formula, space group, case, functional, theoretical electronic band gap [eV], measured
Cu3AsS4, Pmn21, +0.5% biaxial strain in the (100) plane, DFT (PBEsol), 0.00, unstrained Cu3AsS4 (Pmn21): band gap = 1.24 eV